GGA-PBE gives GeSn₃O₄ (space group No. 8) a direction-averaged hole mass m_h (harmonic mean) of 0.913 m_0.
Experimentally, Pb2BiVO6 (Pc) at ambient pressure has a volume of 16.36 Å³/atom (diffraction). GGA-PBEsol predicts that Pb₂BiVO₆ (space group No. 123) (under 4 GPa) (remark: not the ground state) has a mean atomic volume of 13.6 A^3/atom.
PET-OMat-S (machine-learned potential) gives In₂Ga₃AlP₆ (space group No. 8) a modulus of rigidity (Hill average) of 40.57 GPa, an E_VRH of 102.0 GPa, a Poisson's ratio (Voigt–Reuss–Hill average) of 0.258, an empirically estimated Vickers hardness of 6.126 GPa, a longitudinal wave velocity of the polycrystalline aggregate of 5.581 km/s and a transverse sound velocity v_t of the polycrystalline aggregate of 3.189 km/s.
GGA-PBEsol predicts that TiHf₂NbSi₄ (space group No. 47) (under biaxial strain of -0.8% in the (100) plane) has a maximum first-shell bond length around silicon of 2.990 angstrom and an out-of-plane strain ε_⊥ for the (100) orientation of 0.745 %.
r2SCAN+rVV10 predicts that Cr₂PAs (space group No. 187) has a density of electronic states g(E) within roughly 0.2 eV on either side of the Fermi level of 0.531 states/eV per atom, a mean carrier speed at the Fermi energy of 4.497 10⁵ m/s, a spin polarisation in the vicinity of the Fermi level of 41.52 % and a max. atomic spin moment m_s of 2.866 μ_B.
PBE+SOC predicts that Ag₂PdSn (space group No. 6) (under biaxial strain of +1% in the (001) plane) has a calculated band-gap energy of 0.00 eV.
r2SCAN meta-GGA predicts that BaMnS₃ (space group No. 194) has a density of electronic states g(E) within roughly 0.2 eV on either side of the Fermi level of 0.072 states/eV per atom, a spin polarisation in the vicinity of the Fermi level of -45.68 % and a max. atomic spin moment m_s of 2.985 μ_B.
HSE06@PBE predicts that Pb₂HfZrO₆ (space group No. 160) (under 1.5 GPa) has a calculated direct gap E_g,dir of 4.066 eV.
PBE+D3(BJ) predicts that NbMo₃S₄Se₄ (space group No. 156) (under biaxial strain of +4.5% in the (0001) plane) has an out-of-plane strain ε_⊥ for the (0001) orientation of -1.593 %.
r2SCAN meta-GGA gives Zr₂InC MAX phase (under biaxial strain of -1% in the (0001) plane) (remark: doubtful: the average over energy may be far from the value at the Fermi level itself, and can even change the other way) a density of electronic states g(E) within roughly 0.2 eV on either side of the Fermi level of 0.262 states/eV per atom.
GGA-PBE predicts that Pd₃Ni₃Mn₂N₂ (space group No. 99) (lattice parameters set to Pd₃Ni₃Zn₂N₂ values) has a total magnetic moment per atom of 1.00 μB/atom.
GGA-PBE predicts that Sc₅InN₆ (space group No. 10) (under biaxial strain of +1.6% in the (001) plane) has a mean atomic volume of 12.0 A^3/atom.
SevenNet-0 (machine-learned potential) predicts that a nanosheet of In₂S₃ has an average in-plane Young's modulus Y_2D of 4.59 N/m.
r2SCAN meta-GGA gives SnGeSi₁₄ (space group No. 111) (+3% uniaxial deformation along [001]) a ⟨ε_⊥⟩ of -0.771 %.
Experimentally, GeO2 (P42/mnm) has a static permittivity of 14.5 (single crystal, in the basal plane, infrared reflectance). GGA-PBEsol gives alpha-cristobalite GeO₂ an ε(0) of 5.7.
r2SCAN meta-GGA predicts that Fe₅Zn₃Cr₄O₁₆ (space group No. 21) has a total magnetic moment per atom of 0.14 μB/atom.